First-principles data

r2SCAN+rVV10 run on AgAu2AlTe4 (I-42m) finished: cell volume per atom = 29.8 Å³/atom
r2SCAN run on tetragonal NiPt (P4/nmm) finished: cell volume per atom = 13.1 Å³/atom
r2SCAN run on elpasolite Rb2KInF6 finished: cell volume per atom = 19.0 Å³/atom [lab value: volume 18.78 Å³/atom (298 K, diffraction)]
r2SCAN run on rhombohedral Mg4Ag3Bi (R-3m) finished: cell volume per atom = 20.6 Å³/atom
r2SCAN+rVV10 run on orthorhombic RbAgPaTe3 (Cmcm) finished: cell volume per atom = 34.3 Å³/atom
r2SCAN run on tetragonal Sc4AsSe4 (I4/m) finished: cell volume per atom = 22.5 Å³/atom
r2SCAN run on orthorhombic Ta4Mo3Rh (Pmmm) finished: cell volume per atom = 16.4 Å³/atom
r2SCAN run on monoclinic La3Pd2Ge7 (P2/m) finished: cell volume per atom = 21.4 Å³/atom
r2SCAN run on tetragonal HfPt6In (P4/mmm) finished: cell volume per atom = 16.1 Å³/atom
r2SCAN+U run on monoclinic Bi6CoO8(SO4)2 (C2) finished: cell volume per atom = 14.5 Å³/atom [lab value: volume 14.26 Å³/atom (293 K, diffraction)]
r2SCAN run on tetragonal La2ScZrO (P4/mmm) finished: cell volume per atom = 23.9 Å³/atom
r2SCAN run on rhombohedral Li3PdGa3O8 (R-3m) finished: cell volume per atom = 9.6 Å³/atom